First-principles data

Crystal & Space group & Case & Functional & Remark & Result & measured \\
\hline
tetragonal ZrH2 & - & - & derived from r2SCAN and from the RPA on formation and cohesion (on PBE's orbitals) & - & correction by the RPA to the formation energy 0.06 eV per atom & - \\
CaAl2ThO6 & Pmn21 & - & HSE06 & - & formation energy -3.38 eV per atom & - \\
BiYO4 & Fddd & no spin & r2SCAN+rVV10 & - & formation energy -2.19 eV per atom & - \\
BiAcBa2O6 & P2_1/c & - & HSE06 & - & calculated band gap 3.41 eV & - \\
AlCsTe2 & C2/c & - & r2SCAN+rVV10 & - & bulk modulus 14 GPa & - \\
Mg3BaSe4 & I-42m & - & HSEsol & - & net magnetic moment 0.00 μB per atom & - \\
orthorhombic AlAgO2 & - & - & r2SCAN & - & volume 12.7 Å³ per atom & volume = 12.73 Å³/atom (diffraction) \\
Mn3GeN & I4/mcm & - & r2SCAN & - & net magnetic moment 0.65 μB per atom & saturation moment per atom = 0.158 μB (T4 tetragonal, approximate, extrapolated to 0 K and infinite field) \\
GdRb3F6 & P-3m1 & - & r2SCAN & - & density 4.48 g/cm³; cohesive energy 4.65 eV/atom & - \\
Tl3PS4 & P-42_1c & - & HSE06 & - & calculated band gap 2.50 eV & Tl3PS4 (Pnma): band gap = 2.0 eV (from S K emission and absorption edges, error 0.2 eV, X-ray emission and absorption) \\
Cr2MnO6 & P-31m & - & r2SCAN+U & - & largest atomic moment 2.96 μB; magnetisation 0.98 T; size of the spin polarisation at Fermi level 100 %; lead of parallel spins over the best other order 9.8 meV per magnetic atom & - \\
CrKPO4 & Pmn2_1 & - & r2SCAN & the magnetic order is undecided & net magnetic moment 0.57 μB per atom & - \\
rock-salt RbI & Fm-3m & - & HSE06 & - & calculated band gap 4.93 eV & band gap = 6.2 eV (at an uncertain temperature) \\
Ru2CdO6 & P4_2/mnm & - & r2SCAN & - & largest atomic moment 1.22 μB; magnetisation 0.00 T; lead of parallel spins over the best other order -182 meV per magnetic atom & - \\
SnPbO2 & Pmma & gap: HSE06, wavelength: 808, thickness: 500 & r2SCAN+rVV10 with independent particles and HSE06's gap, at long wavelengths & - & long-wave refractive index by independent particles 2.57; long-wave birefringence by independent particles 0.197 & - \\
Ni3Na6O10 & C2/m & - & r2SCAN & - & density 3.82 g/cm³; energy above competing phases 95 meV/atom; cohesive energy 3.78 eV/atom; states at Fermi level 0.21 per eV per atom & - \\
CoCuLiF6 & P4_2nm & - & r2SCAN+U & - & formation energy -2.29 eV per atom & - \\
ThCu2Se3 & C2/m & - & r2SCAN+rVV10 & - & volume 21.0 Å³ per atom & - \\
Si5O8Br4 & I-4 & - & r2SCAN & - & net magnetic moment 0.00 μB per atom & - \\
Co8Fe5Mn3 & Pm-3m & - & r2SCAN & - & largest atomic moment 3.24 μB; magnetisation 2.35 T; size of the spin polarisation at Fermi level 65 %; lead of parallel spins over the best other order 251 meV per magnetic atom & - \\
CoCaN & P4/nmm & - & r2SCAN & - & formation energy -0.44 eV per atom & - \\
MnSr2TeO6 & I4/m & - & r2SCAN+U & - & density 5.79 g/cm³; energy above competing phases -36 meV/atom & - \\
FeCl3 & C2/m & - & r2SCAN+U & - & calculated band gap 2.58 eV & - \\
Hg2CuTm5 & I4/mcm & - & r2SCAN & 4f moments left out & largest atomic moment 0.09 μB; magnetisation 0.08 T; size of the spin polarisation at Fermi level 11 %; lead of parallel spins over the best other order 5 meV per magnetic atom & - \\